Calculated properties

Within SG4, CsMg4P2As (P4/mmm) (remark: without LO-TO splitting) is found to have a top zone-centre optical mode of 347 cm-1.
Within r2SCAN, Sb2GaN2As (P3m1) (on the lattice of In2GaN2As) (remark: without LO-TO splitting) is found to have a top zone-centre optical mode of 487 cm-1.
ordered Hg0.2Zn0.8S (I-4m2) was studied in PBEsol (remark: without LO-TO splitting), where its top zone-centre optical mode equals 325 cm-1.
Within PET-OMat-S (machine-learned potential), Ge4Si3C (Pm) (-3.6% biaxial strain in the (100) plane, other dimensions held) (remark: without LO-TO splitting) is found to have a top zone-centre optical mode of 615 cm-1.
WCuAl2 (I4/mmm) was studied in PBEsol (remark: without LO-TO splitting), where its top zone-centre optical mode equals 385 cm-1.
IrRhAl4 (C2/m) was studied in PBEsol (remark: without LO-TO splitting), where its top zone-centre optical mode equals 437 cm-1.
Within PET-MAD-S 1.6 (machine-learned potential), NbVC (I-42d) (remark: without LO-TO splitting) is found to have a top zone-centre optical mode of 721 cm-1.
CaIn2SnO6 (R3) (at 12 GPa) was studied in PET-OMat-S (machine-learned potential) (remark: without LO-TO splitting), where its top zone-centre optical mode equals 637 cm-1.
AgSbS (Pmn21) was studied in r2SCAN (remark: without LO-TO splitting), where its top zone-centre optical mode equals 325 cm-1.
GeF4 (I-43m) was studied in HSE06+D3 (remark: without LO-TO splitting), where its top zone-centre optical mode equals 758 cm-1.
Within rigid-ion Morse (force field), tetragonal strontium titanium oxide (+2.4% shear strain between [110] and [001]) (remark: doubtful: the result may have an error that comes from the set-up or the analysis; without LO-TO splitting) is found to have a top zone-centre optical mode of 705 cm-1. Measurements on unstrained SrTiO3 (cubic perovskite, Pm-3m) find a highest zone-centre phonon of 546.1 cm⁻¹ (single crystal, 300 K, FTIR reflectivity).
Within LDA, Ca6Se3S2 (C2/m) (remark: without LO-TO splitting) is found to have a top zone-centre optical mode of 265 cm-1.
Within PBEsol, AgAl4 (R-3m) (remark: without LO-TO splitting) is found to have a top zone-centre optical mode of 332 cm-1.
Ba3In3Ge2SbO14 (P321) was studied in r2SCAN (remark: without LO-TO splitting), where its top zone-centre optical mode equals 798 cm-1.
Ti3Pt2Si (P4/mmm) (on the lattice of Ti3Pt2Ga) was studied in HSEsol (remark: without LO-TO splitting), where its top zone-centre optical mode equals 344 cm-1.
CuGaC4N4 (P-43m) (+0.75% uniaxial strain along [111]) was studied in PBEsol (remark: without LO-TO splitting), where its top zone-centre optical mode equals 2237 cm-1.
Within PBEsol, Ba2CdTeO6 (R-3) (+2.4% biaxial strain in the (0001) plane) (remark: without LO-TO splitting) is found to have a top zone-centre optical mode of 659 cm-1. In the lab, unstrained Ba2CdTeO6 (Fm-3m) shows a highest zone-centre phonon of 745 cm⁻¹ (powder, Raman).
ZrRuAg2 (I4/mmm) was studied in PBEsol (remark: without LO-TO splitting), where its top zone-centre optical mode equals 209 cm-1.
Within rVV10, NiSe2 (nickel diselenide) (P-3m1) (remark: without LO-TO splitting) is found to have a top zone-centre optical mode of 246 cm-1.
Within r²SCAN+D3(BJ), ordered PdSe0.75S1.25 (P3m1) (remark: without LO-TO splitting) is found to have a top zone-centre optical mode of 319 cm-1.
Within PET-OMat-S (machine-learned potential), SrNiCu2 (R3m) (remark: without LO-TO splitting) is found to have a top zone-centre optical mode of 247 cm-1.
Sr2CaNi3Si6 (C2/m) was studied in PBEsol (remark: without LO-TO splitting), where its top zone-centre optical mode equals 364 cm-1.
Within HSE06+D3(BJ), PtNiS4 (P2/m) (remark: without LO-TO splitting) is found to have a top zone-centre optical mode of 390 cm-1.
Within MACE-MPA-0 (machine-learned potential), ZnCd4SSe4 (Imm2) (+3% shear strain between [100] and [010]) (remark: without LO-TO splitting) is found to have a top zone-centre optical mode of 256 cm-1.
Within rev-vdW-DF2, CsHSe (I4mm) (remark: without LO-TO splitting) is found to have a top zone-centre optical mode of 2303 cm-1.
Ir6Zn3ZrAl2 (Immm) (+1.5% biaxial strain in the (100) plane) was studied in r2SCAN (remark: without LO-TO splitting), where its top zone-centre optical mode equals 312 cm-1.
Sr2NCl (strontium nitride chloride) (P63/mmc) was studied in PBEsol (remark: without LO-TO splitting), where its top zone-centre optical mode equals 446 cm-1.
Within r²SCAN+D3(BJ), BiSbOS2 (P4/nmm) (remark: without LO-TO splitting) is found to have a top zone-centre optical mode of 499 cm-1.
Within PET-OMAD-S (machine-learned potential), Hg4S2SeTe (Cm) (on the lattice of Pb4S2SeTe) (remark: without LO-TO splitting) is found to have a top zone-centre optical mode of 274 cm-1.
Within HSE06, Sr6SnPbNF (F-43m) (remark: without LO-TO splitting) is found to have a top zone-centre optical mode of 376 cm-1.
Within PET-OMAD-S (machine-learned potential), chalcopyrite CdSnSb2 (remark: without LO-TO splitting) is found to have a top zone-centre optical mode of 178 cm-1.
Within PBEsol, AgCuF6 (R-3) (remark: without LO-TO splitting) is found to have a top zone-centre optical mode of 532 cm-1.